DFT results

With GGA-PBEsol, we obtain for Sc$_{4}$SiSe$_{3}$ (No. 139) an E$_{form}$ of -1.51 eV atom⁻¹. Calculations on Ca$_{2}$LaIr(001) surface (No. 62) (9.8 Å thin film) with r²SCAN yield a DOS near E$_{F}$ (about ±0.2 eV) of 0.762 states/eV per atom. Calculations on Ag$_{2}$FeSnSe$_{2}$S$_{2}$ (No. 7) with HSE (remark: not the ground state) yield a total magnetic moment per atom of 0.50 Bohr magnetons per atom. Calculations on S substituting for O (3-fold site) in MgMoO4 (Cmcm) (1 in 24) with DSH yield a calculated width of the largest electronic gap close to E$_{F}$ of 5.881 eV and a calculated energy separation between the highest filled and lowest empty states of 5.881 eV. Experimentally, undoped MgMoO4 (C2/m) has a band gap of 4.97 eV (single crystal, optical absorption edge). Calculations on ordered Zr$_{0.5}$Ti$_{0.5}$Sb(001) surface (No. 4) (11.0 Å thin film) with GGA-PBEsol yield a DOS near E$_{F}$ (about ±0.2 eV) of 0.744 states/eV per atom. With GGA-PBEsol, we obtain for a neutral missing Ir atom (site 3 of 3) in Ca$_{2}$Ir$_{5}$B$_{4}$ (No. 69) (44-atom simulation cell) a DOS near E$_{F}$ (about ±0.4 eV) of 0.328 states/eV per atom. With r2SCAN+D3(BJ), we obtain for Ca$_{2}$AsH(100) surface (No. 129) (4.4 Å thin film) an ionization energy of 3.67 eV. Calculations on Sc$_{3}$Pd$_{2}$ (No. 123) with N12 yield a DOS near E$_{F}$ (about ±0.2 eV) of 1.121 states/eV per atom. With SOGGA, we obtain for the (001) surface of ScW (P4/nmm) (15.0 Å film) a vacuum work function of 3.04 eV. Calculations on a nanosheet of chromium disulfide (CrS$_{2}$) (No. 160) (thickness of 3 layers) with LDA (remark: doubtful) yield a conduction band minimum below the vacuum level of 5.13 eV. With LDA+SOC, we obtain for Mn$_{2}$FeGe (No. 216) (remark: doubtful) a total magnetic moment per atom of 0.51 Bohr magnetons per atom. Calculations on Se substituting for S (site 5 of 8) in ordered Cd$_{0.125}$Hg$_{0.25}$Zn$_{0.625}$S (No. 156) (1/24 substitution) with r²SCAN yield a lattice parameter a of 3.929 Å, a lattice constant c of 26.21 Å, a ⟨d$_{NN}$⟩ (dopant site, 4-fold coordination) of 2.466 Å and a volume change per atom of 0.578 %.